Calculated properties

compound & space group & case & theory & remark & enthalpy of formation [eV/atom] & experimental value \\
\hline
NbPt6Zn & P4/mmm & - & LDA & doubtful: it includes the strain energy of another functional's geometry & -0.57 & - \\
monoclinic As4 Fe2 Mo1 W1 & Pm & - & r2SCAN & - & -0.10 & - \\
trigonal ordered In4.5Al1.5O & P-3m1 & - & r2SCAN & doubtful: it includes the strain energy of another functional's geometry & -0.11 & - \\
orthorhombic Ca1 Ga1 La1 Sn1 & Amm2 & - & PET-MAD-S 1.6 (machine-learned potential) & - & -0.75 & - \\
rhombohedral Lu2 Se1 Sn1 & R-3m & - & PET-OMat-S (machine-learned potential) & - & -1.10 & - \\
hexagonal Sn2 Y1 & P6/mmm & - & BLYP & - & -0.20 & Sn2 Y1 (Cmcm): formation enthalpy -195 kJ/mol (give or take 0.043, at room temperature, by calorimetry) \\
orthorhombic Mg2 N4 Ta1 Zr1 & Imma & Imma order with 62% unlike pairs & r2SCAN & - & -1.41 & - \\
Ba2Ru2O7 & Fd-3m & - & PBEsol & - & -1.60 & - \\